First-principles data

Task: estimate the r²SCAN result for Bi2Si3O9 (P63/m).
Answer: atomic volume 13.8 Å³ per atom

Task: estimate the r²SCAN+U result for trigonal thallium molybdenum fluoride (Tl2MoF6) (P-3m1).
Answer: atomic volume 16.7 Å³ per atom

Q: What does GGA-PBEsol give for LaAgIn5 (P4/mmm)?
A: The atomic volume is 24.9 Å³ per atom.

Task: estimate the r²SCAN result for tetragonal ordered Mg0.25Hg0.25Cd0.5Se (I-42m).
Answer: atomic volume 28.3 Å³ per atom

Q: What does r²SCAN+rVV10 give for cubic magnesium rhodium phosphide (Mg4Rh7P6) (Im-3m)?
A: The atomic volume is 14.1 Å³ per atom.
When it is measured, the volume is 14.18 Å³/atom (diffraction).

Task: estimate the HSE result for orthorhombic barium yttrium indium telluride (Ba2YInTe5) (Cmc2_1).
Answer: atomic volume 36.9 Å³ per atom
In the lab, it shows a volume of 35.49 Å³/atom (153 K, diffraction).

Q: What does r²SCAN+rVV10 give for tetragonal barium indium oxide (Ba7In3O2) (I4/mmm)?
A: The atomic volume is 35.4 Å³ per atom.

Task: estimate the r²SCAN result for Tl2Ru2O7 (Fd-3m).
Answer: atomic volume 12.1 Å³ per atom

Q: What does r²SCAN give for orthorhombic FePt5 intermetallic (Cmmm)?
A: The atomic volume is 14.9 Å³ per atom.

Q: What does r²SCAN give for rhombohedral dizinc stannate (Zn2SnO4) (R-3)?
A: The atomic volume is 12.9 Å³ per atom.

Task: estimate the r²SCAN+U result for triclinic Ni3Fe2(HPO3)4(SeO3)2·2H2O (P-1).
Answer: atomic volume 10.9 Å³ per atom

Task: estimate the r²SCAN+rVV10 result for cubic ZrK2TeO6 (Fm-3m).
Answer: atomic volume 12.9 Å³ per atom

Task: estimate the r²SCAN result for monoclinic sodium uranium oxide (Na5UO5) (C2/m).
Answer: atomic volume 14.4 Å³ per atom

Task: estimate the r²SCAN result for tetragonal Mn6Fe7 intermetallic (I4/mmm).
Answer: atomic volume 12.7 Å³ per atom

Task: estimate the r²SCAN result for hexagonal LaZnTl intermetallic (P6_3/mmc).
Answer: atomic volume 26.2 Å³ per atom

Task: estimate the GGA-PBEsol result for orthorhombic SrAlO4B (Ccc2).
Answer: atomic volume 14.2 Å³ per atom

Task: estimate the r²SCAN result for cubic scandium nickel germanide (ScNi2Ge) (Fm-3m).
Answer: atomic volume 13.3 Å³ per atom

Q: What does HSE06+D3 give for orthorhombic germanium(IV) sulfide (GeS2) (Ibam)?
A: The atomic volume is 24.7 Å³ per atom.
Experiment gives GeS2 (I-42d) a volume of 22.88 Å³/atom (diffraction).

Task: estimate the r²SCAN result for orthorhombic manganese orthoborate (Mn3(BO3)2) (Pnnm).
Answer: atomic volume 10.3 Å³ per atom
Experiment gives it a volume of 10.44 Å³/atom (diffraction).

Task: estimate the r²SCAN result for Föppl-structure dilithium peroxide.
Answer: atomic volume 8.0 Å³ per atom
As measured, Li2O2 (P63/mmc) has a volume of 8.47 Å³/atom (diffraction).

Task: estimate the r²SCAN result for rhombohedral cesium copper phosphide (Cs3Cu3P2) (R-3m).
Answer: atomic volume 28.9 Å³ per atom

Q: What does HSE give for Mg2TeO5 (C2/c)?
A: The atomic volume is 11.1 Å³ per atom.

Task: estimate the r²SCAN result for tetragonal vanadium molybdenum boride (VMo5B4) (P4/m).
Answer: atomic volume 11.1 Å³ per atom

Task: estimate the r²SCAN result for Sc2ZrCo (Cmcm).
Answer: atomic volume 20.1 Å³ per atom